DFT results

Compound & Symmetry & Method & Mean atomic volume [Å^3/atom] & experiment \\
\hline
Hf$_{4}$MoNb$_{4}$ & I4/mmm & PBEsol & 19 & - \\
cubic PbHfO3 & Pm-3m & PBEsol & 14 & PbHfO3 (Pbam): volume = 14.12 Å³/atom (diffraction) \\